Computed values

B₂AlPSb₂ (#119) was studied in GGA-PBEsol, where its volumetric mass density equals 4.805 g/cm³, its average nearest-neighbor distance ⟨dNN⟩ equals 2.231 Å, its unit cell dimension a equals 3.667 Å, its c lattice constant equals 16.61 Å and its ⟨d⟩ from the B site to its 4 NNs equals 2.179 Å.
Ba₄Te₃Se (#221) was studied in GGA-PBEsol, where its atomic volume equals 40.3 Å3/atom.
Within GGA-PBE, TaIrCo₂ intermetallic (#123) is found to have a computed band-gap energy of 0.00 eV.
Within GLLB-SC, α-AlH₃ (at 10 GPa) is found to have an average electron effective mass of 0.38 m0.
Within AM05, ScAlN2 (P4/nmm) (remark: doubtful: the gap is so narrow that the bands may be crossed or inverted) is found to have a computed Eg (direct) of 0.140 eV.
Within LAK, sellaite (MgF₂) (+1% uniaxial strain along [001]) is found to have an atomic volume of 10.8 Å3/atom. In experiments on unstrained MgF2 (P42/mnm), the volume is 10.88 Å³/atom (diffraction).
Within GGA-PBE, TaW₂Mo intermetallic (#47) is found to have a lowest zone-centre optic mode frequency (negative when imaginary) of 138.9 cm⁻¹.
Within HSE06@PBE, cristobalite-type BPO₄ (#82) (+0.5% biaxial strain in the (110) plane) is found to have a computed band-gap energy of 9.52 eV.
Within GGA-PBEsol, Cu₂AgSn intermetallic (#187) is found to have a c-axis resistivity scaling figure of merit (ρ0λ) of 7.705 10⁻¹⁶ Ω m².
Within GGA-PBEsol, fcc Pb (at 1 GPa) is found to have an elastic constant C44 of 21.59 GPa, a Poisson's ratio (Voigt–Reuss–Hill average) of 0.382, a vL (polycrystal) of 2.439 km/s, a polycrystalline transverse sound velocity of 1.065 km/s and a Debye temperature ΘD from the average sound velocity of 115.9 K. Measurements on Pb (Fm-3m) at ambient pressure find a C44 of 14.9 GPa (single crystal, 298 K, adiabatic), a Poisson's ratio of 0.43 (298 K), a longitudinal speed of sound of 2160 m/s (293 K) and a transverse speed of sound of 700 m/s (rolled). Measurements on Pb (fcc, Fm-3m) at ambient pressure find a Debye temperature of 88 K.
Within PET-OMAD-S (machine-learned potential), Lu (#194) is found to have a lowest zone-centre optic mode frequency (negative when imaginary) of 65.48 cm⁻¹.
Within GGA-PBEsol, rutile SnO2 (P42/mnm) (at 1.5 GPa) is found to have a unit cell dimension a of 4.758 Å, a c lattice constant of 3.212 Å, a volumetric mass density of 6.883 g/cm³, an average nearest-neighbor distance ⟨dNN⟩ of 2.060 Å, a minimum distance from O to its nearest neighbors of 2.060 Å and a maximum distance from O to its first-shell neighbors of 2.069 Å. Measurements on SnO2 (P42/mnm) at ambient pressure find a density of 6.95 g/cm³ (298 K). Measurements on SnO2 (tetragonal, P42/mnm) at ambient pressure find a = 4.737, c = 3.185 Å.
Within PET-OMAD-S (machine-learned potential), wurtzite AlN (P63mc) is found to have a Hill shear modulus of 117.0 GPa, a polycrystalline Young's modulus (Hill) of 292.0 GPa, an elastic constant C11 of 369.8 GPa, an elastic constant C12 of 130.8 GPa, an elastic constant C13 of 93.86 GPa and an elastic constant C33 of 362.1 GPa. When it is measured, the shear modulus is 137 GPa (ceramic, 298 K, hot-pressed), the Young's modulus is 310 GPa (hexagonal), the C11 is 390 GPa (wurtzite), the C12 is 149 GPa, the C13 is 100 GPa (wurtzite, 300 K) and the C33 is 388.5 GPa (single crystal, 300 K).
rock-salt ScN (-3.6% biaxial strain in the (001) plane, other dimensions held) was studied in GGA-PBEsol, where its DOS within ~0.2 eV of EF equals 0.038 states/eV per atom, its strain energy equals 54.77 meV atom⁻¹ and its mean in-plane stress (negative in compression) equals -24.22 GPa.
Within r²SCAN, Pt (at 10 GPa) is found to have a DOS within ~0.2 eV of EF of 1.673 states/eV per atom and a mean Fermi speed of 4.481 10⁵ m/s.
Within GGA-PBEsol, Ag2AlInTe4 (I-4) is found to have a bulk modulus of 47 GPa.